CrF₆Sr (space group P312) was studied in HSE06 hybrid DFT (remark: doubtful), where its conduction-band effective mass equals 6.76 m_e. Within WC, HgMg₃S₂Te₂ (space group P3m1) is found to have a conduction-band effective mass of 0.15 m_e. BaOSeZn (space group P6₃mc) was studied in r2SCAN meta-GGA, where its conduction-band effective mass equals 0.22 m_e. Ba4Ca2HfO8 (space group I4/mmm) was studied in DFT (PBEsol), where its conduction-band effective mass equals 0.63 m_e. ordered Mg₀.₁₂₅Cd₀.₈₇₅S (space group P3m1) was studied in DFT-LDA, where its conduction-band effective mass equals 0.13 m_e. Within DFT (PBEsol), BiI₆InNa₂ (space group R3) (remark: doubtful) is found to have a conduction-band effective mass of 0.53 m_e. Ca₂O₃Sr (space group P3̄m1) was studied in DFT-LDA, where its conduction-band effective mass equals 0.52 m_e. CuInSe₂ (space group I4̄2m) was studied in r2SCAN meta-GGA, where its conduction-band effective mass equals 0.26 m_e. As measured, CuInSe2 (chalcopyrite, I-42d) has an electron mass of 0.09 m_e. GeSn2S6 (space group R-3) was studied in r2SCAN+D3(BJ), where its conduction-band effective mass equals 0.43 m_e. Within PBEsol+SOC, AlAs₂Ga₂P (space group P3m1) is found to have a conduction-band effective mass of 0.07 m_e. Within r2SCAN meta-GGA, OSSb₂Se (space group P1) is found to have a conduction-band effective mass of 0.28 m_e. ordered AlAs₀.₅Sb₀.₅ (space group P3m1) was studied in TASK, where its conduction-band effective mass equals 0.17 m_e. AsBa₂O₆Ta (space group Fm3̄m) was studied in HSE06 hybrid DFT, where its conduction-band effective mass equals 0.66 m_e. Within r2SCAN meta-GGA, CdCsNaSe₂ (space group I4̄m2) is found to have a conduction-band effective mass of 0.22 m_e. Within r2SCAN+SOC, BiIn₂Pt₄SbTi₄ (space group I4̄) (remark: doubtful) is found to have a conduction-band effective mass of 0.78 m_e. Within AM05, Ba₂O₇P₂ (space group C2/m) is found to have a conduction-band effective mass of 0.49 m_e. Within r2SCAN+D3(BJ), YInBr6 (space group C2) is found to have a conduction-band effective mass of 0.76 m_e. Within DFT (PBEsol), AgGeInO₄ (space group I4̄) is found to have a conduction-band effective mass of 0.25 m_e. AuBrCa₂O₂ (space group R3̄m) was studied in BEEF-vdW, where its conduction-band effective mass equals 0.69 m_e. Within DFT (PBEsol), Mg2CdZnSe4 (space group I-42m) is found to have a conduction-band effective mass of 0.13 m_e. CdZn3SiO6 (space group R3m) was studied in r2SCAN+D3(BJ), where its conduction-band effective mass equals 0.22 m_e. InScO3 (space group R32) was studied in DFT-LDA, where its conduction-band effective mass equals 0.35 m_e. Within r2SCAN meta-GGA, GaInO₈V₂ (space group C2/m) (remark: doubtful) is found to have a conduction-band effective mass of 3.17 m_e. F₄In₂Pb (space group I4/mmm) was studied in rVV10, where its conduction-band effective mass equals 0.33 m_e.